Benchmark for BaCuAs (P63/mmc)

Lattice constant a: calculated: r2SCAN 4.337 Å; PBEsol 4.287 Å | expt.: 4.372 Å (X-ray diffraction)
Lattice constant c: calculated: r2SCAN 9.248 Å; PBEsol 9.129 Å | expt.: 9.073 Å (X-ray diffraction)